DFT results

TiSi3O8 (P3m1)
functional: DFT-PBEsol
direction-averaged hole mass m_h (harmonic mean): 1.479 mₑ

SnSe5 (C2/m)
functional: DFT-r2SCAN
remark: doubtful
direction-averaged hole mass m_h (harmonic mean): 0.484 mₑ

HgMg2S2Te (P3m1)
functional: DFT-r2SCAN
direction-averaged hole mass m_h (harmonic mean): 0.255 mₑ

ordered MgSe0.8Te0.2 (I-4m2)
functional: MS0
direction-averaged hole mass m_h (harmonic mean): 0.748 mₑ

LiScI4 (C2/m), sheet, 4 layers
functional: rVV10
remark: doubtful
direction-averaged hole mass m_h (harmonic mean): 0.688 mₑ

Cd3HgSe2S2 (Amm2)
functional: DFT-r2SCAN
direction-averaged hole mass m_h (harmonic mean): 0.203 mₑ
Hill-averaged shear modulus G_H: 15.40 GPa
E_Hill: 42.32 GPa
mixing energy relative to Cd3HgS4 and Cd3HgSe4 in the Amm2 structure: 5.597 meV per atom
Poisson's ratio (Voigt–Reuss–Hill average): 0.373
longitudinal wave velocity of the polycrystalline aggregate: 3.635 km/s

tungstenite (WS2) (P6_3/mmc)
functional: r2SCAN+D3(BJ)
direction-averaged hole mass m_h (harmonic mean): 0.641 mₑ
measured: WS2 (single-layer 2H, P63/mmc): hole mass = 0.45 m_e (monolayer, doped, 85 K, ARPES)

Ba2SrLa4O9 (R3)
functional: DFT-PBEsol
direction-averaged hole mass m_h (harmonic mean): 2.688 mₑ
mixing energy relative to Ba3La4O9 and Sr3La4O9 in the R3 structure: -1.626 meV per atom